First-principles data

Within DFT-r2SCAN, BaMnGe in P4/nmm is found to have a r2SCAN saturation magnetization μ_0M_s of 0.00 T. Within G0W0@r2SCAN, β-SiC (start: r²SCAN) is found to have a minimum direct G0W0 band gap (r2SCAN starting point) of 6.01 eV and a G₀W₀/r²SCAN gap difference E_g(direct) − E_g(fundamental) of 3.44 eV. Measurements on SiC (F-43m) find a smallest direct gap of 6.0 eV (cubic, 300 K). NbSeI3 in P2/c was studied in r2SCAN+rVV10, where its mean atomic volume equals 34.4 Å3/atom. Cs2MgPt2Se4 in Fmmm was studied in HSEsol, where its calculated electronic band gap equals 1.76 eV. Within r2SCAN+U, BaPbFe4O8 in P312 is found to have a highest magnetic moment on any atom of 3.64 μB, a saturation magnetization of 0.00 T and an energy of the lowest non-ferromagnetic order relative to the ferromagnetic state of -362 meV per magnetic atom. Within r2SCAN+rVV10, PdIn2S4 in I4/m is found to have a mean atomic volume of 22.8 Å3/atom. Within DFT-r2SCAN, CaCo2Si5 in P4mm is found to have a mean atomic volume of 14.5 Å3/atom. ZnCo4O5 in P-4m2 was studied in r2SCAN+U, where its enthalpy of formation equals -1.32 eV atom⁻¹. MgMn(BO3)2 in R-3 was studied in r2SCAN+U, where its enthalpy of formation equals -2.54 eV atom⁻¹. Within PBEsol+DMFT at 1200 K with a fixed double counting, paramagnetic, FeCo2Be in Fm-3m (double counting: fixed, kelvin: 1200) is found to have a DMFT gap in the paramagnetic phase of 0.0 eV, a largest PM-state long-lived site magnetic moment along one axis calculated with DMFT of 2.2 μB and a highest DMFT-calculated instantaneous local moment along the quantization axis of 2.52 μB. P2O2F4 in P1 was studied in r2SCAN+D4, where its mean atomic volume equals 14.9 Å3/atom. Zn4N2ICl in P21 was studied in DFT-PBE, where its calculated electronic band gap equals 1.96 eV. Within DFT-r2SCAN, Al4SiC4 in P63mc is found to have a mean atomic volume of 11.2 Å3/atom. When it is measured, the volume is 11.20 Å³/atom (298 K, diffraction). Within DFT-r2SCAN, AgRuO3 in R-3c is found to have a mean atomic volume of 12.7 Å3/atom. Within DFT-PBE, NaMnCrF6 in R3 is found to have a highest magnetic moment on any atom of 4.11 μB, a saturation magnetization of 0.75 T and an energy of the lowest non-ferromagnetic order relative to the ferromagnetic state of 7.8 meV per magnetic atom. Experimentally, NaMnCrF6 (phase not stated) has a saturation moment per atom of 0.67 μB (4.2 K). Within DFT-r2SCAN, Na2BaTi2Si4O14 in Ima2 is found to have a mean atomic volume of 12.8 Å3/atom. In experiments on it, the volume is 12.68 Å³/atom (diffraction). Sm3Mg2N5S2 in P4mm was studied in r2SCAN+rVV10, where its formation energy ΔE_cp relative to the most competing phases equals 38 meV per atom. cadmoselite (CdSe) (gap: G0W0, wavelength: 589, thickness: 500) was studied in r2SCAN+rVV10 with independent particles and G0W0's gap, where its difference in optical absorption threshold between polarizations equals 0.05 eV, its absorption coefficient at 589 nm equals 4.39 per μm, its maximum theoretical power conversion efficiency (PCE) of a solar absorber layer 500 nm thick equals 25.4 % and its IPA optical dielectric constant equals 5.87. In the lab, it shows an electronic permittivity of 6.4. RbKO in R-3m was studied in rev-vdW-DF2, where its calculated electronic band gap of an unsupported layer equals 0.32 eV. Na2LiPS4 in I-4 was studied in DFT-HSE06, where its enthalpy of formation equals -1.00 eV atom⁻¹. KNiAsO4 in R-3 was studied in DFT-r2SCAN, where its magnetization M equals 0.00 μ_B/atom. Within DFT-r2SCAN, NaPbAs in P63mc is found to have an enthalpy of formation of -0.39 eV atom⁻¹. Within rev-vdW-DF2, TlSO3F in R-3m is found to have a mean atomic volume of 19.6 Å3/atom. NaLaMg7As6 in P312 was studied in DFT-HSE06, where its calculated electronic band gap equals 1.49 eV.